Within HSE06, Au2Na2Se4Th in C2/m is found to have a calculated band gap of 0.68 eV.
Within HSE06+D3, In2SSe2 in R-3m is found to have a lowest optical phonon at the zone centre (negative if imaginary) of -129.8 cm⁻¹.
Within GAM, Be2CdO4Zn in P3m1 is found to have a hole mass (harmonic mean over directions) of 0.973 m_e, a shear modulus (Hill average) of 37.76 GPa, a Young's modulus (Hill average) of 102.9 GPa, an elastic constant C11 of 150.2 GPa and an elastic constant C12 of 96.89 GPa.
AgCCa2Ir in P4/mmm was studied in PET-OMat-S (machine-learned potential), where its shear modulus (Hill average) equals 38.61 GPa, its Young's modulus (Hill average) equals 98.77 GPa, its elastic constant C11 equals 121.8 GPa, its elastic constant C12 equals 14.21 GPa, its elastic constant C13 equals 28.68 GPa and its elastic constant C33 equals 377.9 GPa.
Within PBEsol, Cu2InSb2 in P-3m1 is found to have a resistivity times mean free path, ρλ (in the basal plane) of 11.52 10⁻¹⁶ Ω m², a resistivity times mean free path, ρλ (along c) of 17.13 10⁻¹⁶ Ω m², a Poisson's ratio (Hill average) of 0.343, a longitudinal speed of sound in a polycrystal of 3.530 km/s, a transverse speed of sound in a polycrystal of 1.725 km/s and an elastic Debye temperature of 207.0 K.
Within PBEsol, BaAs in C2/m is found to have a formation energy of -1.05 eV/atom.
Within MACE-MPA-0 (machine-learned potential), BaGe2PdSi in I4mm (+3% (100) biaxial strain) is found to have an energy relative to the unstrained cell of 13.14 meV/atom and a mean in-plane stress, positive in tension of 3.065 GPa.
Within PET-MAD-S 1.6 (machine-learned potential), GaN (gallium nitride) (+1% (10-10) biaxial strain) (remark: without LO-TO splitting) is found to have a highest zone-center phonon of 664 cm-1. In experiments on unstrained GaN (P63mc), the highest zone-centre phonon is 692 cm⁻¹ (300 K, inelastic x-ray scattering).